Simulation summary

Experimentally, Gd3Ga5O12 (Ia-3d) has a shear modulus of 88.25 GPa (garnet, single crystal, 298 K, Hill average of single-crystal constants, adiabatic, ultrasonic pulse), a Young's modulus of 226.2 GPa (garnet, 298 K, Hill average of single-crystal stiffnesses), a Poisson's ratio of 0.28 (garnet, single crystal), a C11 of 287 GPa (garnet) and a C12 of 116.01 GPa (garnet, single crystal, 293 K). Calculations on gadolinium gallium garnet [Ia3̄d] with HSE06 yield an orientation-averaged shear modulus G of 87.8 GPa, a polycrystalline elastic modulus E of 225 GPa, a ν (polycrystalline) of 0.281, a C11 of 282 GPa, a C12 of 115 GPa and a C13 of 115 GPa.
When CsI (Pm-3m) is measured, the shear modulus is 7.1 GPa (cubic, 293 K, polycrystalline average calculated from single-crystal elastic data), the Young's modulus is 18 GPa (cubic, 293 K, polycrystal average from single-crystal data), the Poisson's ratio is 0.265 (isotropic value compiled from measured elastic data), the C11 is 27.37 GPa (single crystal, 4.2 K) and the C12 is 6.61 GPa (CsCl type, single crystal, 298 K). Calculations on CsCl-type CsI [Pm-3m] with BLYP yield an orientation-averaged shear modulus G of 3.54 GPa, a polycrystalline elastic modulus E of 9.23 GPa, a ν (polycrystalline) of 0.305, a C11 of 18.6 GPa, a C12 of 2.5 GPa and a C13 of 2.5 GPa.
In the lab, InN (P63mc) shows a C12 of 104 GPa (298 K). In the lab, InN (P63mc) shows a C11 of 225 GPa (film, grazing-incidence inelastic x-ray scattering) and a C13 of 108 GPa (film, grazing-incidence inelastic x-ray scattering). With HSE06+D3, we obtain for hexagonal indium nitride an orientation-averaged shear modulus G of 60.3 GPa, a polycrystalline elastic modulus E of 160 GPa, a ν (polycrystalline) of 0.326, a C11 of 242 GPa, a C12 of 122 GPa and a C13 of 102 GPa.
As measured, TlBr (Pm-3m) has a shear modulus of 8.79 GPa (CsCl type, single crystal, 300 K, Hill average of single-crystal constants, ultrasonic pulse), a Young's modulus of 24 GPa, a Poisson's ratio of 0.32, a C11 of 37.6 GPa (cubic, single crystal, 298 K) and a C12 of 14.58 GPa (cubic, single crystal, 298 K). Calculations on B2 thallium bromide with vdW-DF2 yield an orientation-averaged shear modulus G of 7.46 GPa, a polycrystalline elastic modulus E of 19.9 GPa, a ν (polycrystalline) of 0.337, a C11 of 36.1 GPa, a C12 of 12.6 GPa and a C13 of 12.6 GPa.
With rVV10, we obtain for ZnSO4·7H2O [P212121] an orientation-averaged shear modulus G of 11.7 GPa, a polycrystalline elastic modulus E of 31.1 GPa, a ν (polycrystalline) of 0.326, a C11 of 42.4 GPa, a C12 of 24.2 GPa and a C13 of 24.5 GPa.
Calculations on skutterudite rhodium triantimonide with r2SCAN yield an orientation-averaged shear modulus G of 59.8 GPa, a polycrystalline elastic modulus E of 149 GPa, a ν (polycrystalline) of 0.245, a C11 of 194 GPa, a C12 of 49.3 GPa and a C13 of 49.3 GPa.
In experiments on LaPO4 (P21/c), the shear modulus is 53 GPa (monazite), the Young's modulus is 133 GPa (polycrystal) and the Poisson's ratio is 0.28 (monazite). With rev-vdW-DF2, we obtain for LaPO4 [P21/c] an orientation-averaged shear modulus G of 52.6 GPa, a polycrystalline elastic modulus E of 137 GPa, a ν (polycrystalline) of 0.299, a C11 of 244 GPa, a C12 of 70.0 GPa and a C13 of 67.3 GPa.
In experiments on CsCl (Pm-3m), the shear modulus is 10 GPa (cubic, 293 K, polycrystal average from single-crystal data), the Young's modulus is 25.17 GPa (CsCl structure, polycrystal, 298 K, Voigt-Reuss-Hill average of single-crystal constants, from single-crystal elastic constants), the Poisson's ratio is 0.265 (CsCl type, 286 K, Hill average from single-crystal constants, ultrasonic pulse), the C11 is 36.4 GPa (cubic, 298 K) and the C12 is 9.2 GPa (cesium chloride). Calculations on α-CsCl [Pm-3m] with revTPSS yield an orientation-averaged shear modulus G of 9.67 GPa, a polycrystalline elastic modulus E of 23.9 GPa, a ν (polycrystalline) of 0.236, a C11 of 33.6 GPa, a C12 of 5.9 GPa and a C13 of 5.9 GPa.
Calculations on BaV2O6·H2O [P212121] with vdW-DF3-opt2 yield an orientation-averaged shear modulus G of 18.0 GPa, a polycrystalline elastic modulus E of 46.2 GPa, a ν (polycrystalline) of 0.282, a C11 of 63.5 GPa, a C12 of 31.4 GPa and a C13 of 24.7 GPa.
Experiment gives ZrB12 (Fm-3m) a C11 of 443 GPa (low-temperature measurement) and a C12 of 129 GPa (low-temperature measurement). Calculations on zirconium dodecaboride [Fm3̄m] with HSE06 yield an orientation-averaged shear modulus G of 220 GPa, a polycrystalline elastic modulus E of 508 GPa, a ν (polycrystalline) of 0.156, a C11 of 460 GPa, a C12 of 139 GPa and a C13 of 139 GPa.
In the lab, Be2C (Fm-3m) shows a Young's modulus of 313.81 GPa (293 K) and a Poisson's ratio of 0.1. With optB88-vdW, we obtain for beryllium carbide [Fm3̄m] an orientation-averaged shear modulus G of 232 GPa, a polycrystalline elastic modulus E of 505 GPa, a ν (polycrystalline) of 0.0872, a C11 of 580 GPa, a C12 of 15.8 GPa and a C13 of 15.8 GPa.
Experimentally, Ta (Im-3m) has a shear modulus of 69.2 GPa (bcc), a Young's modulus of 186 GPa (wire), a Poisson's ratio of 0.35 (bcc, soft annealed), a C11 of 260.2 GPa (bcc, 298 K) and a C12 of 160.9 GPa (bcc, 298 K). Calculations on tantalum [Im3̄m] with r2SCAN yield an orientation-averaged shear modulus G of 63.6 GPa, a polycrystalline elastic modulus E of 173 GPa, a ν (polycrystalline) of 0.359, a C11 of 269 GPa, a C12 of 172 GPa and a C13 of 172 GPa.